Formula  Symmetry  Case  Theory  Remark  Result  expt.
Li2AgF3  C2/m  -  WC  -  volume 10.7 Å³/atom  -
rock-salt SnTe  Fm-3m  +2% biaxial strain in the (110) plane  revPBE  -  energy relative to the unstrained cell 6.346 meV/atom; mean in-plane stress, positive in tension 1.459 GPa  -
MgTiNi  P6222  -  DFT-PBE  -  net moment 0.32 μB/atom  -
Li7SbO6  R3  -  DFT-PBEsol  -  volume 9.3 Å³/atom  volume = 9.05 Å³/atom (diffraction)
Heusler LiAg2Sn  Fm-3m  -  DFT-PBEsol  -  density of states within about 0.2 eV of the Fermi level 0.228 states/eV per atom; mean Fermi velocity 12.15 10⁵ m/s; Drude plasma energy (mean over directions) 7.104 eV; resistivity times mean free path, ρλ (mean over directions) 11.88 10⁻¹⁶ Ω m²  -
ZnB4Sn  Pmmm  -  DFT (r2SCAN)  -  volume 10.6 Å³/atom  -
Cs2RbBiF6  Fm-3m  -  DFT-PBE  -  calculated smallest direct gap 4.895 eV  -
L12 Ni3Au  -  -  DFT (LDA)  -  net moment 0.38 μB/atom  Ni0.75Au0.25 (alloy, Fm-3m): saturation moment per atom = 0.32 μB (quenched solid solution, from saturation magnetisation extrapolated to 0 K)
VN  P63/mmc  -  DFT-PBEsol  -  energy of formation -1.30 eV/atom  VN (Fm-3m): formation enthalpy = -1.125 eV/atom (298.15 K)
PbSi4C7  P-6  +1.5% uniaxial strain along [1-100]  PBE+D3(BJ)  -  lattice constant a 5.397 Å; lattice constant c 6.532 Å; density 4.109 g/cm³; mean distance to the nearest neighbour 1.704 Å; shortest distance from C to its first shell of neighbours 1.439 Å; longest distance from C to its first shell of neighbours 1.811 Å  -
InGaTe2  P-6m2  -  MACE-MPA-0+D3(BJ) (machine-learned potential)  -  volume 31.6 Å³/atom  -
HfNb2CN2  P-3m1  -  PET-OMat-S (machine-learned potential)  -  shear modulus (Hill average) 124.9 GPa; Young's modulus (Hill average) 317.9 GPa; elastic constant C11 391.3 GPa; elastic constant C12 129.4 GPa; elastic constant C13 174.3 GPa; elastic constant C33 356.9 GPa  -
Ga4AlP2As3  I-4m2  -  DFT (r2SCAN)  -  volume 21.7 Å³/atom  -
Ta2N  P-3m1  -  WC  -  density of states within about 0.2 eV of the Fermi level 0.389 states/eV per atom; mean Fermi velocity 6.488 10⁵ m/s  -
B2 CuPd  Pm-3m  -1% biaxial strain in the (001) plane  revPBE  -  volume 13.9 Å³/atom  unstrained CuPd (Pm-3m): volume = 13.34 Å³/atom (diffraction)
InGa2AlSb4  P1  -  DFT-PBE  -  lattice constant a 4.465 Å; lattice constant b 7.740 Å; lattice constant c 7.770 Å; density 5.037 g/cm³; mean distance to the nearest neighbour 2.710 Å  -
Hg2STe  R3m  -  Stillinger-Weber (force field)  -  volume 29.0 Å³/atom  -
ZrMn6Al3As3  P-6m2  -  DFT-PBEsol  -  energy of formation -0.36 eV/atom  -
Ti3NiSi4  Pmm2  at 8 GPa  AM05  -  density of states within about 0.2 eV of the Fermi level 0.566 states/eV per atom  -
AlB3N4  Pmm2  -  GW (G₀W₀@PBE)  -  calculated smallest direct gap 4.426 eV  -
double perovskite Ba2YNbO6  -  -0.75% biaxial strain in the (001) plane  HSE06@PBE  -  calculated smallest direct gap 4.877 eV  unstrained Ba2YNbO6 (Fm-3m): band gap = 3.8 eV (powder, diffuse reflectance)
bcc Sb  -  -  SevenNet-0 (machine-learned potential)  -  bulk modulus 50 GPa  Sb (R-3m): bulk modulus = 42 GPa (298 K)
CdAl2SnO6  P-3m1  -  r2SCAN+D3(BJ)  without LO-TO splitting  top optical phonon 927 cm-1  -
Ce3ZrO8  C2/c  +2.4% biaxial strain in the (010) plane  PET-OMat-S (machine-learned potential)  -  volume 13.7 Å³/atom  -